At the DD-RSH-CAM level, beta-Si3N4 shows a computed electronic band gap of 6.9 eV. Measurements on Si3N4 (amorphous) find a band gap of 5.0 eV (stoichiometric). At the r2SCAN level, monoclinic Rh3Ni7 in C2/m, no. 12 shows a rigidity modulus of 104 GPa and an elastic modulus of 270 GPa. At the DD-r²SCANH with spin-orbit coupling level, tetragonal GaCuSr2O3S in P4/nmm, no. 129 shows a smallest vertical gap relative to the band gap Eg, both from DD-r2SCANH of 0.00 eV. At the r2SCAN level, B2 CdNd (remark: 4f levels left out) shows a computed electronic band gap of 0.0 eV. At the r2SCAN level, tetragonal Y3C5 in P4/mmm, no. 123 shows a cell volume per atom of 15 Å^3/atom. According to r2SCAN, trigonal Mo2C in P-31m, no. 162 has a rigidity modulus of 154 GPa and an elastic modulus of 396 GPa. As measured, Mo2C (Pbcn) has a shear modulus of 139 GPa (ultrasonic pulse-echo). As measured, Mo2C (phase not stated) has a Young's modulus of 533 GPa (ceramic, 298 K). According to HSE06, cubic LaOF in F-43m, no. 216 has a computed direct gap Eg^dir of 6.74 eV, a computed fundamental gap including spin–orbit effects of 6.67 eV, a calculated density of 6.13 g/cm³ and an energy above the convex hull of competing phases of 60 meV atom⁻¹. As measured, LaOF (phase not stated) has a density of 6.02 g/cm³. According to r²SCANh, NbO(AsO4) in P4/n has a computed direct gap Eg^dir of 4.91 eV, a calculated density of 4.69 g/cm³ and an energy above the convex hull of competing phases of -52 meV atom⁻¹. At the r²SCAN+rVV10 level, orthorhombic Sc4O4Se3 in Amm2, no. 38 shows a heat of formation of -2.9 eV atom⁻¹. At the a search for surface states (r²SCAN) level, orthorhombic YLaTe3 in Cmcm, no. 63 (remark: may differ on a face or cut of like energy; a narrow gap among heavy atoms, without spin-orbit coupling) shows a computed extent of unoccupied surface states into the band gap of 0.00 eV, a computed energy by which filled surface states extend into the bandgap of 0.00 eV and a computed part of the energy gap Eg taken up by surface states of 0.00 eV. According to r2SCAN, a neutral vacancy on the O sublattice (VO) in monoclinic AlFeBi2O6 in Pc, no. 7 (O-rich) has a formation energy E_f of 3.7 eV. At the HSE06+D3 level, Mg7In8SnSe16S4 in P3m1 shows a cell volume per atom of 24 Å^3/atom. At the r²SCAN+rVV10 level, orthorhombic SnSO4 in Pnma, no. 62 shows a magnetic moment of 0.0 μ_B/atom. According to HSE06, rhombohedral In2MgN2 in R-3m, no. 166 has a computed direct gap Eg^dir of 1.12 eV. According to rev-vdW-DF2, monoclinic TaN8S16As7F48 in C2/m, no. 12 has a magnetic moment of 0.0 μ_B/atom. According to r2SCAN, rhombohedral Zn3RhMg2 in R-3m, no. 166 has a cell volume per atom of 16 Å^3/atom.